AsIZn2 [I-42d, No. 122] by DFT (r2SCAN) => average volume per atom 27.3 Å³ per atom
Al7Nb [Fm-3m, No. 225] by vdW-DF-C09 => average volume per atom 16.3 Å³ per atom
fluorite-type PtSn2 [Fm-3m], +2.4% biaxial strain in the (110) plane by PET-OMAD-S (machine-learned potential) => average volume per atom 22.7 Å³ per atom; vs experimental value: unstrained PtSn2 (Fm-3m): volume 22.19 Å³/atom (diffraction)
AsRb2SbSr2 [P4mm, No. 99] by hybrid DFT (HSE06) => average volume per atom 43.0 Å³ per atom
GeSi3 [P2/m], -1.5% biaxial strain in the (010) plane by Tersoff (force field) => average volume per atom 20.2 Å³ per atom
AlAs4Ga3InP [Cm, No. 8] by PET-OMAD-S (machine-learned potential) => average volume per atom 23.2 Å³ per atom
Al2SSi [I-42d, No. 122], +1% uniaxial deformation along [100] by DFT (PBEsol) => average volume per atom 21.6 Å³ per atom
RbKCu2Se2 [P-3m1] by DFT (r2SCAN) => average volume per atom 25.1 Å³ per atom
CoGaRuTi [F-43m, No. 216], P = 2 GPa by HISS => average volume per atom 12.6 Å³ per atom
Ba3S2Se [P-3m1] by MS-B86bl => average volume per atom 35.0 Å³ per atom
AlGa3In2P6 [P1, No. 1] by GFN1-xTB (tight binding) => average volume per atom 23.2 Å³ per atom
Al2CO [R-3m], +1% biaxial strain in the (11-20) plane by DFT (r2SCAN) => average volume per atom 10.0 Å³ per atom
Al4P3Sb [Amm2] by DFT (r2SCAN) => average volume per atom 22.6 Å³ per atom
MgZn2Zr [Fm-3m, No. 225] by revTPSS => average volume per atom 16.8 Å³ per atom
GaHf2Ti [P4/mmm, No. 123] by r2SCAN-L => average volume per atom 18.6 Å³ per atom
Cu2Sn [P-3m1, No. 164] by DFT (r2SCAN) => average volume per atom 15.6 Å³ per atom